Computed values

formula & space group & lab value & functional & result \\
\hline
Cu2TiGa & Fm-3m & - & DFT-r2SCAN & interband ε2 (0.5 eV) 3.3; interband ε2 (0.75 eV) 11; interband ε2 (1 eV) 17; interband ε2 (1.25 eV) 17; interband ε2 (1.5 eV) 19; interband ε2 (2 eV) 11 \\
ScZnSi & P6_3/mmc & - & DFT-r2SCAN & quadrupole coupling size (Zn) 14.4 MHz; highest NQR line (Zn) 4.33 MHz; field gradient Vzz (Si) 0.86 ×10²¹ V/m²; field gradient's asymmetry (Si) 0.00 \\
Ba3CdTi2O8 & P-3m1 & - & r2SCAN shifted to the HSE06 gap & onset of direct absorption at 1 per μm 5.74 eV; calculated onset above band gap 0.19 eV; onset of direct absorption at 10 per μm 6.19 eV; direct absorption at 589 nm 0.00 per μm; efficiency of an ideal solar cell 0.5 μm thick by direct absorption 0.0 % \\
Hg2TeBr3 & P2_1/c & band gap 2.03 eV (optical absorption edge) & r2SCAN+rVV10 & calculated least direct gap 2.13 eV; calculated band gap with spin-orbit coupling 2.06 eV \\
VCo4Ge2 & R-3m & - & DFT-r2SCAN & electrons per atom (filled shells, Ge 4p) 3.2; band centre from the Fermi level (filled shells, Ge 4p) -4.29 eV \\
C13H8ClCuN5O & P21/m & - & r2SCAN+rVV10 & elastic constant (C11) 22.5 GPa; elastic constant (C12) 11.4 GPa; elastic constant (C13) 13.6 GPa; elastic constant (C22) 37.5 GPa; elastic constant (C23) 19.5 GPa; elastic constant (C33) 23.6 GPa \\
BaLaAu10 & Pmmm & - & DFT-r2SCAN & field gradient Vzz (Ba) 11.4 ×10²¹ V/m²; field gradient's asymmetry (Ba) 0.05; quadrupole coupling size (Ba) 64.9 MHz; highest NQR line (Ba) 32.5 MHz; field gradient Vzz (La) 12.8 ×10²¹ V/m²; field gradient's asymmetry (La) 0.16 \\
CsCuF6 & R-3m & - & DFT-r2SCAN & volume 17.2 Å³/atom \\
C15 TmPt2 & - & volume 17.97 Å³/atom (diffraction) & DFT-r2SCAN & volume 18.2 Å³/atom \\
KAg5F6 & C2/m & - & DFT-HSE06 & calculated band gap 2.01 eV \\
CdZnF5 & C2/c & - & DFT-HSE06 & sizes of the largest moments within atomic spheres (Zn) 0.28 μB; sizes of the largest moments within atomic spheres (F) 0.19 μB \\
Y4PSe3 & Cmmm & - & DFT-r2SCAN & reflectance (450 nm) 14 %; reflectance (550 nm) 20 %; reflectance (633 nm) 50 %; reflectance (650 nm) 54 % \\
TlBa4SbO8 & Cmmm & - & r2SCAN shifted to the HSE06 gap & refractive index at long wavelengths 1.99; electronic permittivity 3.95; refractive index at 589 nm 2.04; birefringence at long wavelengths 0.092; birefringence at 589 nm 0.104; Abbe number 28 \\
MnNi7 & Fm-3m & - & DFT-r2SCAN & log moment slope with log volume 0.64; hydrostatic bulk modulus 203 GPa \\
Sc2CSe & P6_3/mmc & - & DFT-r2SCAN & mean Bader charge (Sc) 1.75 e; mean Bader charge (C) -2.19 e; mean Bader charge (Se) -1.32 e \\
dilanthanum triselenide & R-3c & - & r2SCAN+rVV10 & hole mass (in the ab plane) 3.3 m_e; hole mass (along c) 2.0 m_e \\